First-principles data

Formula & Space group & Case & expt. & Theory & Remark & Result \\
\hline
orthorhombic LiAg$_3$O$_2$ & Ibam & neutral Li$_{Ag}$ defect (8-fold site), 24-atom cell & - & GGA-PBE & - & avg. 1NN radial relaxation around the defect (+ outward, − inward) -0.231 Å; displacement d$_{max}$ of the most displaced host atom 0.235 Å \\
Hf2W2C3 & R-3m & neutral C vacancy (next to 3 Hf and 3 W), 28-atom cell & - & GGA-PBE & - & N(E) within ~0.4 eV of E$_F$ 0.511 states/eV per atom \\
cubic Nb$_3$Ir & Pm$\bar{3}$n & Au$_{Ir}$ defect, 1 in 8 & - & PET-OMat-S (machine-learned potential) & - & ΔE$_{sub}$ 1.40 eV \\
hcp Sc & P63/mmc & (0001) surface, 12.7 Å film & - & GGA-PBE & doubtful: it includes the strain energy of another functional's geometry & E$_{surf}$ 1.30 J m⁻² \\
monoclinic CoFe & P2$_1$/m & (010) face, 9.9 Å film & - & GGA-PBEsol & - & net spin moment 2.22 μB per atom \\
tetragonal Cs$_2$AgInBr$_6$ & I4/mmm & neutral V$_{Cs}$ defect, 30-atom cell & undoped Cs2AgInBr6 (Fm-3m): optical gap 2.36 eV (powder, diffuse reflectance) & GGA-PBE & - & computed widest gap in the density of states around E$_F$ 0.489 eV; computed highest occupied to lowest unoccupied eigenvalue gap 0.000 eV \\
WMoO4 & Cmmm & - & - & GGA-PBE & doubtful: it includes the strain energy of another functional's geometry & formation energy per atom -1.91 eV per atom \\
monoclinic Rb$_2$Li$_2$SeS & P2$_1$/m & neutral V$_{Se}$ defect, 24-atom cell, from the pure elements & - & PBE+D3 & doubtful: it includes the strain energy of another functional's geometry & energy of formation 4.76 eV \\
cubic MoCoSi & F$\bar{4}$3m & (110) face, 3.9 Å film & - & PET-OMat-S (machine-learned potential) & - & E$_{surf}$ 1.97 J m⁻² \\
monoclinic SnPtSSe$_3$ & Pm & 2D slab, 2 layers & - & GGA-PBEsol & doubtful & electron effective mass 1.11 mₑ \\
monoclinic ordered Sn$_{0.5}$Ge$_{0.5}$Te & Cm & (010) face, 8.6 Å film & - & r²SCAN & - & computed smallest direct gap 0.710 eV \\
rhombohedral NaSn$_2$As$_2$ & R$\bar{3}$m & Si$_{As}$ defect, 1 in 14 & - & LDA & doubtful: it includes the strain energy of another functional's geometry & ΔE$_{sub}$ 1.37 eV \\
Sb2Se2Te & R-3m & neutral Te-on-Se antisite, 35-atom cell & - & PBE+D3(BJ) & - & avg. 1NN radial relaxation around the defect (+ outward, − inward) 0.055 Å; displacement d$_{max}$ of the most displaced host atom 0.062 Å \\
delafossite AgAlO2 & R-3m & (11-20) surface, 7.2 Å film & - & GGA-PBEsol & - & average nearest-neighbor distance 1.889 Å; slab thickness between the outermost nuclei 5.884 Å; shortest interatomic distance 1.770 Å \\
Cd3SeTe2 & P3m1 & (11-20) surface, 4.5 Å film & - & PW91 & - & E$_{vac}$ − E$_{CBM}$ 3.43 eV \\
tetragonal LaSbTe & P4/nmm & (100) face, 8.7 Å film & - & LDA & - & IP 4.55 eV \\